Computed values

| Formula | Space group | System | Theory | Remark | Result | observed |
|---|---|---|---|---|---|---|
| Ti$_6$W$_3$NiPd$_2$ | No. 71 | - | r2SCAN+rVV10 | - | density of states within about 0.4 eV of the Fermi level 0.551 states/eV per atom; energy of mixing from Ti2WNi and Ti2WPd in the Fm-3m structure 1.486 meV/atom | - |
| NaO (sodium peroxide) | No. 12 | - | PBEsol | - | static dielectric constant 5.3 | - |
| Mg$_2$Cd$_3$SeTe$_4$ | No. 160 | +2.4% isotropic strain within the (10$\bar{1}$0) plane | r2SCAN | - | lowest optical phonon at the zone centre (negative if imaginary) 22.42 cm⁻¹ | - |
| La$_2$TeH$_4$ | No. 166 | - | r2SCAN | - | theoretical smallest direct gap 2.535 eV | - |
| MnPbF$_6$ | No. 2 | fixed MnSnF$_6$ cell | PET-OMat-S (machine-learned potential) | - | highest zone-centre vibration of the computed cell 573.4 cm⁻¹ | - |
| ScAgTe$_2$ | No. 113 | - | PBEsol | - | lowest optical phonon at the zone centre (negative if imaginary) 47.13 cm⁻¹; mean lattice thermal conductivity at 300 K 1.463 W/(m K); lattice thermal conductivity across the c axis at 300 K 1.485 W/(m K); lattice thermal conductivity along the c axis at 300 K 1.419 W/(m K); mean lattice thermal conductivity at 300 K with a single isotope of each element 1.468 W/(m K) | - |
| CdIn2Te4 | I4/m | - | HSE06 | - | lattice constant a 8.374 Å; lattice constant c 7.316 Å; density 5.518 g/cm³; mean distance to the nearest neighbour 2.842 Å | CdIn2Te4 (defect chalcopyrite, I-4): density = 5.9 g/cm³ |
| CaAuAgIn | No. 216 | - | HSE06 | - | formation energy -0.45 eV per atom | - |
| CsTlCu$_2$Br$_4$ | No. 23 | - | r2SCAN+SOC | - | mean electron effective mass 0.87 electron masses | - |
| Cd1 Cu2 Ge1 S1 Se3 | Cm | at a pressure of 2 GPa | LDA | doubtful: the gap is so narrow that the bands may be crossed or inverted | theoretical band gap 0.05 eV | - |
| sphalerite (zinc sulphide) | - | -3% axial strain along [001] at fixed cross-section | PBEsol+D3(BJ) | - | energy relative to the unstrained cell 6.177 meV/atom; uniaxial stress, positive in tension -3.459 GPa | - |
| MoSi$_2$ (molybdenum disilicide) | No. 123 | fixed FeSi$_2$ cell | LDA | - | density of states within about 0.2 eV of the Fermi level 0.644 states/eV per atom; mean Fermi velocity 3.925 10⁵ m/s | - |
| In$_6$PSb$_3$As$_2$ | No. 5 | - | HSE06 | doubtful: it includes the strain energy of another functional's geometry | energy of mixing from In6PAs5 and In6PSb5 in the C222 structure 9.530 meV/atom | - |
| Cs3PS3 | R3m | -0.75% uniaxial strain along [1-100] | r2SCAN | - | lowest optical phonon at the zone centre (negative if imaginary) 41.18 cm⁻¹; mean electronic relative permittivity 3.698; long-wavelength refractive index (mean over directions) 1.923 | - |
| YZn2Ga2 | I4/mmm | - | MACE-MPA-0 (machine-learned potential) | - | bulk modulus 83 GPa | - |
| KGaSnS4 | I-4 | -0.75% biaxial strain in the (001) plane | TM | - | volume 26.6 Å³ per atom | - |
| Mg$_2$ScSn | No. 123 | external pressure of 2 GPa | BEEF-vdW | - | lowest optical phonon at the zone centre (negative if imaginary) 147.1 cm⁻¹ | - |
| MgO (magnesium oxide) | No. 225 | - | PBEsol | - | lattice constant a 4.210 Å; density 3.588 g/cm³; mean distance to the nearest neighbour 2.105 Å | a = 4.211 Å (periclase, powder, from nitrate calcined at 700 C, 90 nm crystallites), density = 3.58 g/cm³ (magnesia) |
| In4NP3 | R3m | - | HSE06 | - | density of states within about 0.2 eV of the Fermi level 0.029 states/eV per atom | - |
| LiCa$_2$NSe | No. 123 | - | PBEsol | - | hole mass (harmonic mean over directions) 0.374 m_e; shear modulus (Hill average) 49.90 GPa; Young's modulus (Hill average) 118.9 GPa; elastic constant C11 150.6 GPa; elastic constant C12 31.65 GPa | - |
| CsHS (cesium hydrosulfide) | No. 11 | -0.5% isotropic strain within the (010) plane | DD-RSH-CAM | - | theoretical smallest direct gap 6.022 eV | - |
| PdNi$_2$Al | No. 123 | external pressure of 2.5 GPa | r2SCAN | - | net magnetic moment 0.21 μB per atom | - |
| YScC | No. 10 | uniaxial strain ε = +1.6% along [010] | PBEsol | - | volume 20.0 Å³ per atom | - |
| delta-cesium lead triiodide | - | - | r2SCAN | - | formation energy -1.36 eV per atom | formation enthalpy = -538.9 kJ/mol (solution calorimetry in DMSO) |